Simulation summary

We ran r²SCAN on ZrZnCu$_4$ (F$\bar{4}$3m) and found that its density is 8.385 g/cm³, its mean distance to the nearest neighbour is 2.565 Å, its lattice constant a is 6.878 Å and its mean distance from the Zn site to its 16 nearest neighbours is 2.882 Å.
When TiP-type ZrAs (P63/mmc) is calculated with PBEsol, the phonon-limited resistivity at 300 K is 30.9 μΩ cm. In experiments on it, the resistivity is 393 μΩ cm (powder, 300 K, four-lead).
When Rb$_2$TaSBr$_5$ (I4mm) is calculated with RS-DDH, the computed band gap is 3.93 eV.
When In3Ga2As4Sb (R3m) is calculated with r²SCAN, the lattice constant a is 4.258 Å, the lattice constant c is 52.48 Å, the density is 5.473 g/cm³ and the mean distance to the nearest neighbour is 2.557 Å.
We ran r²SCAN on AgAlSe$_2$ (R$\bar{3}$m) and found that its energy of formation is -0.64 eV/atom.
When Ti2Pt2GeSi (R3m) is calculated with TASK, the computed smallest direct gap is 1.613 eV.
We ran MVS on RbPbSbCl$_6$ (P312) (external pressure of 1.5 GPa) and found that its computed smallest direct gap is 3.513 eV.
We ran EAM (force field) on Ta$_5$Mo (P$\bar{3}$m1) (remark: without LO-TO splitting) and found that its top optical phonon is 190 cm-1.
When beta-cristobalite SiO$_2$ (I$\bar{4}$2d) (ε_[100] = +3%, uniaxial) is calculated with mBEEF, the energy relative to the unstrained cell is 2.891 meV/atom and the uniaxial stress, positive in tension is 2.288 GPa.
We ran SG4 on Co$_2$CdGe$_2$ (C2/m) and found that its volume is 14.7 Å³/atom.
We ran PBEsol on HfV3C4 (Pm-3m) and found that its energy of formation is -0.50 eV/atom.
When V$_2$CoC (R3m) (at the lattice parameters of V$_2$IrC) is calculated with MS2 (remark: doubtful), the net moment is 0.26 μB/atom.